Simulation summary

VFe2Al (space group #225), Zn_Fe, 1 in every 16 substituted
functional: PW91
remark: doubtful: it includes the strain energy of another functional's geometry
ΔE_sub: 1.46 eV

(010) Ta2O5 surface (space group #65), slab thickness = 6.6 Å
functional: BLYP
E_vac − E_VBM: 5.16 eV

(11-20) 2H-GaP surface, slab thickness = 5.8 Å
functional: HSE06@PBE
E_vac − E_VBM: 6.11 eV
experiment: GaP (F-43m): ionisation energy = 6.05 eV

B11 TiCu
functional: PBEsol
V/N: 13.8 Å³ per atom
experiment: volume = 14.22 Å³/atom (diffraction)

BiSbSeTe2 (space group #11), sheet, 1-layer slab
functional: MACE-MPA-0+D3(BJ) (machine-learned potential)
formation energy from the elements: -0.16 eV atom⁻¹

(100) HInO2 surface (space group #31), slab thickness = 6.6 Å
functional: PBEsol
electron affinity χ: 5.03 eV

GeSSe, neutral V_Se in a sheet, biaxial strain ε∥ = -1%, cell size 36 atoms
functional: PBEsol
z_max − z_min of the atomic positions: 3.051 angstrom
average displacement of first-nearest-neighbor atoms away from the defect site: 0.255 angstrom
maximum host-atom displacement: 0.257 angstrom

(110) PtAu surface (space group #123), slab thickness = 8.0 Å
functional: PET-OMAD-S (machine-learned potential)
surface formation energy: 1.63 J/m^2

(110) AlN surface (space group #216), slab thickness = 9.3 Å
functional: r²SCAN
remark: doubtful: it includes the strain energy of another functional's geometry
surface formation energy: 2.51 J/m^2

enargite-type Cu3PS4, neutral V_Cu (site 2 of 2), 32-atom supercell, elemental reference states
functional: r²SCAN
ΔEf: 0.51 eV

HfZrGe2S2 (space group #99), neutral V_Zr, 24-atom supercell, elemental reference states
functional: PBE
ΔEf: 3.44 eV

Li2PdH4 (space group #139), neutral V_H, 28-atom supercell, elemental reference states
functional: PBEsol
ΔEf: 1.19 eV

(100) K3AuGe4 surface (space group #59), slab thickness = 9.9 Å
functional: r²SCAN
E_vac − E_VBM: 2.93 eV

GdH3O3 (space group #176), neutral V_O, simulation box of 28 atoms
functional: PBE
total spin magnetic moment of the cell: 28 μ_B
maximum atom-resolved spin moment: 6.793 μ_B

(100) HfZrTi2N4 surface (space group #139), slab thickness = 4.4 Å
functional: SevenNet-l3i5 (machine-learned potential)
surface formation energy: 1.20 J/m^2

Ni3Sn4 (space group C2/m), (110) surface, 7.6 Å film
functional: r²SCAN
surface formation energy: 1.16 J/m^2

LiBaP (space group P31m)
functional: PBEsol
unit-cell edge length a: 7.553 angstrom
cell length c: 4.522 angstrom

Ca3TiCBi2 (space group P-6m2)
functional: PBE
unit-cell edge length a: 3.718 angstrom
cell length c: 15.34 angstrom

AlS, Cd_Al in a sheet, 1 in every 18 substituted
functional: PBEsol
theoretical widest DOS gap near the Fermi level EF: 1.451 eV
theoretical HOMO-LUMO gap: 0.429 eV

cubic BaMoO3, neutral V_Ba, simulation box of 40 atoms
functional: rSCAN
density of electronic states g(E) within roughly 0.4 eV on either side of the Fermi level: 0.372 states/eV per atom

In4AlGaP4As2 (space group #8)
functional: revPBE+D3(BJ)
V/N: 24.3 Å³ per atom

LuAl3N4 (space group #156), Cd_Al (site 3 of 3), x_Cd = 8.33%
functional: PBEsol
remark: doubtful
total spin magnetic moment of the cell: 0.996 μ_B
maximum atom-resolved spin moment: 0.148 μ_B

Hf2ZrSe5Te (space group #156), I_Te, 1 in every 4 substituted
functional: rev-vdW-DF2
remark: doubtful: it includes the strain energy of another functional's geometry
ΔE_sub: -0.38 eV

(110) L10 PtZn surface, slab thickness = 18.3 Å
functional: PBE
surface formation energy: 1.53 J/m^2